Q: What does DFT-PBE give for Ge2 Se3 Sn1 (space group P-3m1) (+1% biaxial strain in the (0001) plane, other dimensions held)?
A: The mean distance to the nearest neighbour is 2.896 Å, the shortest distance from Sn to its first shell of neighbours is 3.013 Å and the longest distance from Sn to its first shell of neighbours is 3.013 Å.

Task: estimate the DFT-PBE result for LaPt2Si2 (space group P4/nmm) (+3.6% shear strain between [001] and [110]).
Answer: density of states within about 0.2 eV of the Fermi level 0.523 states/eV per atom, energy relative to the unstrained cell 5.198 meV/atom and shear stress 2.536 GPa

Task: estimate the DFT (r2SCAN) result for half-Heusler LuNiSb (space group F-43m).
Answer: volume 20 Å³/atom
As measured, LuNiSb (F-43m) has a volume of 20.04 Å³/atom (diffraction).

Q: What does DFT-PBEsol give for Ag1 Br1 In1 P1 (space group I2_12_12_1) (at 2 GPa)?
A: The theoretical band gap is 0.5 eV.

Task: estimate the DFT-PBEsol result for Co1 Fe1 Te2 (space group Imm2).
Answer: lattice constant a 3.932 Å, lattice constant b 10.21 Å, lattice constant c 6.816 Å, density 8.981 g/cm³ and mean distance to the nearest neighbour 2.527 Å

Q: What does BLYP give for C5 Mo1 Ta4 (space group R-3m) (+1.5% biaxial strain in the (10-10) plane, other dimensions held)?
A: The theoretical band gap is 0.0 eV.

Q: What does rev-vdW-DF2 give for Ge4 S1 Se3 (space group Pm) (+0.5% uniaxial strain along [010]) (remark: doubtful)?
A: The hole mass (harmonic mean over directions) is 0.472 m_e.

Task: estimate the DFT-PBE result for Ag1 Al1 Te2 (space group R-3m) (on the lattice of AuAlTe2).
Answer: lowest optical phonon at the zone centre (negative if imaginary) 58.93 cm⁻¹